{"formula": "Fe2PtPd", "sg": "I4/mmm", "xc": "LAK", "remark": "doubtful: it includes the strain energy of another functional's geometry", "formation energy [eV per atom]": -0.19}
{"formula": "cubic AuGa2", "sg": "Fm-3m, No. 225", "xc": "DFT (PBEsol)", "volume [Å³ per atom]": 18.9, "lab value": "volume = 18.57 Å³/atom (diffraction)"}
{"formula": "cubic perovskite CaZrO3", "xc": "TPSS", "volume [Å³ per atom]": 14.1, "lab value": "volume = 12.99 Å³/atom (diffraction)"}
{"formula": "trigonal InGaAlP3", "sg": "P3m1, No. 156", "xc": "DFT (PBE)", "transverse speed of sound in a polycrystal [km/s]": 3.327, "elastic Debye temperature [K]": 389.1}